DFT results

rVV10 predicts that C9H7N3OS (P-1) has a V/N of 10 Å³/atom. Measurements on it find a volume of 10.97 Å³/atom (298 K, diffraction).
SevenNet-0+D3(BJ) (machine-learned potential) predicts that Ga4BAs2Sb3 (Imm2) has a V/N of 23 Å³/atom.